Calculated properties

In the lab, unstrained ScN (Fm-3m) shows a density of 4.298 g/cm³ (X-ray). According to GGA-PBE, rock-salt scandium mononitride ((001) in-plane biaxial strain of +2%) has a density of 4.124 g/cm³, a mean distance to the nearest neighbour of 2.236 Å, a shortest distance from N to its first shell of neighbours of 2.236 Å, a longest distance from N to its first shell of neighbours of 2.304 Å and a strain normal to the (001) plane of -1.036 %.
At the r²SCAN level, LaMn2NbO6 (Pc) shows a calculated gap between filled and empty bands at the mesh's k-points, which can be wider than the band gap (0 if under 0.1 eV) of 1.57 eV.
At the GGA-PBEsol level, C2Cs2Pd (P-3m1) shows an elastic constant C33 of 226.8 GPa, an elastic constant C44 of 4.14 GPa and a Poisson's ratio (Hill average) of 0.324.
At the GGA-PBE level, AlAs5Ga7P3 (Cm) shows a shortest distance from As to its first shell of neighbours of 2.457 Å and a longest distance from As to its first shell of neighbours of 2.489 Å.
Experimentally, AgBiSe2 (R-3m) has a = 4.165, c = 19.793 Å (diffraction). Experimentally, AgBiSe2 (P-3m1) has a density of 7.95 g/cm³ (300 K, X-ray density). According to GGA-PBE, β-silver bismuth selenide has a lattice constant a of 4.198 Å, a lattice constant c of 19.86 Å, a density of 7.805 g/cm³ and a mean distance to the nearest neighbour of 2.911 Å.
According to rev-vdW-DF2, AlInN2 (R-3m) has a volume of 10.7 Å³ per atom.
At the GGA-PBEsol level, a sheet of CdMnCl4 (-2% uniaxial strain in its plane, at right angles to a shortest lattice vector) shows a largest spin moment on one atom of 4.323 μB, an energy relative to the unstrained cell of 1.850 meV/atom and a uniaxial stress, positive in tension of -0.599 N/m.
According to GGA-PBE, YBiCr2O6 (R3) (+3.6% biaxial strain in the (0001) plane) has a strain normal to the (0001) plane of -4.580 %.